We ran r2SCAN meta-GGA on orthorhombic Cu3 Ni1 (Pmmm, #47) (remark: doubtful) and found that its electronic density of states near the Fermi level (within about 0.2 eV) is 0.497 states/eV per atom. We ran PBE+D3(BJ) on monoclinic In1 Te1 (C2/m, #12) (-3% (001) biaxial strain) and found that its min. optical phonon freq. at Γ (imag. as negative) is 48.38 cm^-1. When orthorhombic Cr1 Mn1 O4 (Cmmm, #65) is calculated with DFT (PBE), the net magnetic moment μ is 0.16 μB per atom. Measurements on Mn0.5Cr0.5O2 (alloy, orthorhombically distorted rutile, CaCl2 type, Pnnm) find a saturation moment per atom of 0.107 μB. When stannite Cu2CdSnSe4 (I-42m, #121) is calculated with PET-MAD-S 1.6+D3(BJ) (machine-learned potential), the V/N is 24.1 A^3/atom. In experiments on it, the volume is 24.26 Å³/atom (diffraction). When cubic Co2 Cu1 Te4 (Fd-3m, #227) is calculated with DFT (PBE), the calculated density is 7.368 g cm⁻³, the mean distance to the closest neighbouring atom is 2.561 Å, the cell parameter a is 10.77 Å and the mean distance between the tellurium site and the 4 closest atoms is 2.563 Å. We ran PBE+D3(BJ) on trigonal Mo1 Re1 S3 Se1 (P3m1, #156) and found that its V/N is 17.5 A^3/atom. We ran PBE0 on triclinic O5 V2 (P-1, #2) and found that its calculated E_g^dir is 4.189 eV. In the lab, O5 V2 (Pmmn) shows a smallest direct gap of 2.3 eV (powder, diffuse reflectance). When SnGe3 (P-4m2) (+1% biaxial strain in the (100) plane) is calculated with DFT (PBE), the min. optical phonon freq. at Γ (imag. as negative) is 60.90 cm^-1. We ran PET-OMAD-S (machine-learned potential) on tetragonal Se3 W1 (P4/nmm, #129) (remark: doubtful: it relaxed to a cell whose proportions differ from the given one's by over 8%) and found that its V/N is 32.4 A^3/atom. When hexagonal CdTe (P63mc, #186) is calculated with DFT (PBE), the m_e* is 0.06 m_e. Experimentally, CdTe (zincblende, F-43m) has an electron mass of 0.1 m_e (300 K). We ran PBEsol+D3(BJ) on a sheet of InGaSSe (+4.8% uniaxial strain in its plane, at right angles to a shortest lattice vector, other dimensions held) (remark: doubtful) and found that its ionisation energy is 6.02 eV. We ran DFT (PBE) on tetragonal Al1 Fe1 La2 O6 (P4/mmm, #123) (under an applied pressure of 5 GPa) and found that its V/N is 11.0 A^3/atom.